Calculated properties

formula  symmetry  observed  functional  volume per atom [Å3/atom]
Co2 In1 Re1 Sc8 Si2 Zr4  Immm, no. 71  -  r2SCAN  20.5
Ga2 Mg4 Ni3 O10  C2/m, no. 12  -  HSE06  9.5
Ba1 Hf1 Se3  Pnma, no. 62  -  r2SCAN+rVV10  27.1
defect chalcopyrite zinc indium selenide  -  volume 26.60 Å³/atom (diffraction)  r2SCAN+rVV10  26.8